First-principles data

Q: What does HSE06 fit to orders, Monte Carlo give for GdMnO3 (space group Pnma) (transition: Curie)?
A: The Curie point from an HSE06 fit to magnetic orderings is 51 K.

Task: estimate the r2SCAN meta-GGA result for AuO2Y (space group R-3m).
Answer: magnetic moment per atom 0.0 Bohr magnetons per atom

Q: What does r2SCAN+U, at the ground state's structure give for B2S6Sr3 (space group C2/c)?
A: The estimated depth of the Ce³⁺ 5d level below the conduction band edge is 0.82 eV.

Q: What does r2SCAN+rVV10 give for BeCd3S4 (space group P-43m)?
A: The ρ is 4.51 g cm⁻³, the decomposition energy (negative if stable) is 46 meV atom⁻¹ and the atomization energy per atom is 3.36 eV atom⁻¹.

Q: What does r2SCAN+rVV10 give for stolzite (O4PbW)?
A: The formation energy is -2.1 eV atom⁻¹.
In the lab, it shows a formation enthalpy of -1121 kJ/mol, or -1.9369 eV/atom (298 K).

Q: What does HSE06 hybrid DFT give for corundum-type Ti2O3 (space group R-3c)?
A: The K_HSE06 is 210 GPa, the shear modulus (HSE06) is 110 GPa and the E (HSE06) is 280 GPa.
As measured, it has a bulk modulus of 206 GPa (powder, synchrotron X-ray diffraction in a diamond anvil cell) and a shear modulus of 94.5 GPa.

Q: What does r2SCAN meta-GGA give for the (001) surface of GdMg2Rh (space group Cmcm)?
A: The work function Φ is 3.3 eV.

Q: What does r2SCAN meta-GGA give for ordered Hf0.5Ti1.5C (space group P-3m1)?
A: The volume is 14 A^3/atom.

Task: estimate the r2SCAN+rVV10 result for HfNbB2 (space group Amm2).
Answer: elongation of the equilibrium crystal habit 1.05, flatness of the minimum-surface-energy crystal shape 1.08, fraction of the Wulff shape covered by the predominant {hkl} family 34 %, Wulff-shape surface energy Σγ_hkl A_hkl/ΣA_hkl 3.279 J/m², E_f of a 5 nm nanoparticle -0.533 eV atom⁻¹ and degree of sphericity of the equilibrium crystal habit 0.96

Q: What does r2SCAN meta-GGA give for Co2MgNi2Y (space group Imm2)?
A: The formation energy is -0.2 eV atom⁻¹.

Task: estimate the r2SCAN+rVV10 result for LaCuTeS (space group P21/c).
Answer: bulk modulus B_0 69 GPa

Task: estimate the r2SCAN meta-GGA result for CoHoNi (space group Imma).
Answer: volume 15 A^3/atom

Task: estimate the r2SCAN+rVV10 result for wurtzite CdS.
Answer: computed minimum vertical gap between the valence and conduction bands 1.61 eV
Experiment gives CdS (P63mc) a band gap of 2.4 eV (bulk).

Q: What does r2SCAN+rVV10 give for the (20-25) facet of As3Sn (space group R-3m)?
A: The specific surface energy is 0.5 J/m².

Task: estimate the r2SCAN meta-GGA result for Cu2MnSnTe4 (space group I-42m).
Answer: formation energy -0.3 eV atom⁻¹

Q: What does DD-r2SCANH with spin-orbit coupling give for Ag2CdSiTe4 (space group I-4)?
A: The minimum direct energy gap less the fundamental gap with the dielectric-dependent hybrid DD-r²SCANH is 0.00 eV.

Task: estimate the r2SCAN0 result for InO32Sr23Zr4 (space group Cmmm) (remark: the magnetic order is undecided).
Answer: magnetic moment per atom 0.0 Bohr magnetons per atom

Task: estimate the r2SCAN meta-GGA result for Au7Pd4Y (space group P-1).
Answer: ρ 15.19 g cm⁻³, decomposition energy (negative if stable) 33 meV atom⁻¹, atomization energy per atom 4.04 eV atom⁻¹ and Fermi-level density of states 0.32 per eV per atom

Task: estimate the RPBE result for the (113) facet of AuCa2Ga5 (space group Amm2).
Answer: DFT (RPBE) adsorption energy for H* -0.17 eV

Q: What does r2SCAN+rVV10 give for Cs2GeHgTe4 (space group I-42m)?
A: The volume is 38 A^3/atom.

Task: estimate the r2SCAN meta-GGA result for Mn2Co3Si (space group P63/mmc).
Answer: formation energy -0.3 eV atom⁻¹

Q: What does r2SCAN+rVV10 give for the (3-2-12) surface of Lu3Pd4 (space group R-3)?
A: The specific surface energy is 1.6 J/m².

Q: What does r2SCAN meta-GGA give for As3Cs2Mo3 (space group P-6m2)?
A: The formation energy is -0.4 eV atom⁻¹.

Q: What does r2SCAN meta-GGA give for NaO4Ti2 (space group Pnma) (remark: the magnetic order is undecided)?
A: The magnetic moment per atom is 0.1 Bohr magnetons per atom.